Task: estimate the r²SCAN result for Sc5InN6 [C2/m].
Answer: length of lattice vector a 14.00 Å, cell parameter along the b axis 3.212 Å, unit cell dimension c 6.399 Å, calculated density 5.021 g cm⁻³, mean NN distance 2.238 Å and cell angle beta (conventional cell) 103.2 deg

Q: What does rev-vdW-DF2 give for WTiP2Cl2 [P-6m2]?
A: The E_f is -0.1 eV/atom.

Task: estimate the GFN1-xTB (tight binding) result for SiC [R3m] (remark: doubtful: it relaxed to a cell whose proportions differ from the given one's by over 8%).
Answer: cell volume per atom 12 Å3/atom
When SiC (P3m1) is measured, the volume is 10.34 Å³/atom (diffraction).

Q: What does SevenNet-0 (machine-learned potential) give for ScAlO3 [Imma]?
A: The E_f is -3.2 eV/atom.

Task: estimate the rigid-ion Morse (force field) result for Mg2ZnO3 [P-3m1] (-1.5% uniaxial strain along [0001]).
Answer: cell volume per atom 9 Å3/atom

Task: estimate the TPSS result for Sn5Si6 [C2/c] (at 8 GPa).
Answer: N(E) within ~0.4 eV of E_F 0.437 states/eV per atom

Task: estimate the PBE result for Ba2PTaS6 [R-3].
Answer: cell volume per atom 23 Å3/atom

Q: What does rVV10 give for WMoO6 [P21/m]?
A: The length of lattice vector a is 3.874 Å, the cell parameter along the b axis is 3.745 Å, the unit cell dimension c is 14.20 Å, the calculated density is 6.057 g cm⁻³, the mean NN distance is 1.791 Å and the cell angle beta (conventional cell) is 90.22 deg.

Q: What does PBEsol give for LiHfZr2 [Pmm2] (at 1.5 GPa)?
A: The cell volume per atom is 20 Å3/atom.

Q: What does PBE+D4 give for a freestanding sheet of GaSe?
A: The lowest zone-centre optic mode frequency (negative when imaginary) is 49.61 cm⁻¹.

Q: What does rSCAN give for a freestanding sheet of GaSbSeTe2?
A: The EA is 4.4 eV.

Q: What does PBE give for TaWCN [Pmm2]?
A: The cell volume per atom is 11 Å3/atom.

Task: estimate the LDA result for Tl3VSe4 [I-43m] (-1.5% biaxial strain in the (001) plane).
Answer: theoretical energy band gap 1.3 eV

Task: estimate the PBE0 result for NbP [I4_1md] (-3% biaxial strain in the (110) plane, other dimensions held).
Answer: theoretical energy band gap 0.0 eV
In the lab, unstrained NbP (non-centrosymmetric tetragonal, I41md) shows a band gap of 0 eV (metallic, no gap).

Q: What does PBE+D3(BJ) give for ZrSSe [P-6m2]?
A: The calculated density is 4.919 g cm⁻³, the mean NN distance is 2.636 Å, the length of lattice vector a is 3.594 Å and the Zr-site bond length averaged over the 6 nearest neighbours is 2.636 Å.

Q: What does TPSS give for CaSrSn2O6 [P4/mmm] (at 3 GPa)?
A: The electron effective mass m* is 0.23 m_0.